Computed values

| formula | space group | system | method | result | expt. |
|---|---|---|---|---|---|
| orthorhombic molybdenum boride (MoB$_{4}$) | Immm | - | PET-OMat-S (machine-learned potential) | lowest optical phonon at the zone centre (negative if imaginary) 391.7 cm⁻¹ | - |
| tetragonal Pt-Cu compound PtCu$_{5}$ | P4/mmm | - | PBEsol | calculated band gap 0.00 eV | - |
| GaAlO3 | R32 | -2.4% biaxial strain in the (11-20) plane | LDA | calculated smallest direct gap 4.262 eV | GaAlO3 (alloy, R-3c): band gap 6.45 eV (film, XPS energy-loss onset) |
| W3VGeSi7 | Cm | - | PBEsol | formation energy -0.42 eV/atom | - |